MoNbS3Se (#156) was studied in LDA, where its computed band gap E_g equals 0.00 eV.
Within rev-vdW-DF2, a nanosheet of ordered W0.5Mo0.5S2 (+3% biaxial strain in its plane) is found to have a computed band gap E_g of 1.16 eV.
HfO8SnZr2 (#25) (on the lattice of HfZr2TiO8) was studied in HSE06, where its computed band gap E_g equals 4.13 eV.
CdO4Sn2Zn (#99) (on the lattice of MgSn2ZnO4) was studied in PBE+D3(BJ), where its computed band gap E_g equals 0.93 eV.
BaCaOSe (#123) (at 1.5 GPa) was studied in HSE06@PBE, where its computed band gap E_g equals 3.20 eV.
CaP2Zn2 (#164) (+1.5% biaxial strain in the (11-20) plane) was studied in GW (G₀W₀@PBEsol), where its computed band gap E_g equals 1.44 eV.
Within rev-vdW-DF2, beta-indium(III) iodide (-3% biaxial strain in the (001) plane) is found to have a computed band gap E_g of 1.77 eV. Experiment gives unstrained InI3 (P21/c) a band gap of 2.71 eV (powder, diffuse reflectance).
Within HSE06@PBE, ordered MgS0.25Se0.75 (#6) (-1.2% uniaxial strain along [001]) is found to have a computed band gap E_g of 3.74 eV.